trigonal MnSeF [P3m1, No. 156]
functional: DFT-LDA
density of electronic states g(E) within roughly 0.2 eV on either side of the Fermi level: 0.373 states/eV per atom
Fermi-surface average of vF: 2.904 10⁵ m/s
spin polarization around the Fermi energy: 91.39 %
maximum site-projected spin moment: 3.581 μB

rock-salt aluminum phosphide
functional: GGA-PBEsol
density of electronic states g(E) within roughly 0.2 eV on either side of the Fermi level: 0.333 states/eV per atom
Fermi-surface average of vF: 6.564 10⁵ m/s

Au2In2PbSb [R3m]
functional: GGA-PBEsol
C33: 83.86 GPa
C44: 11.66 GPa
ν (Hill average): 0.415
longitudinal acoustic velocity (polycrystalline average): 2.862 km s⁻¹
transverse elastic wave velocity in the polycrystal: 1.090 km s⁻¹
elastic Debye temperature θD: 125.8 K

orthorhombic zirconium digermanide [Cmcm, No. 63]
functional: GGA-PBEsol
atomic volume: 17.8 Å³ per atom
experiment: volume 17.78 Å³/atom (diffraction)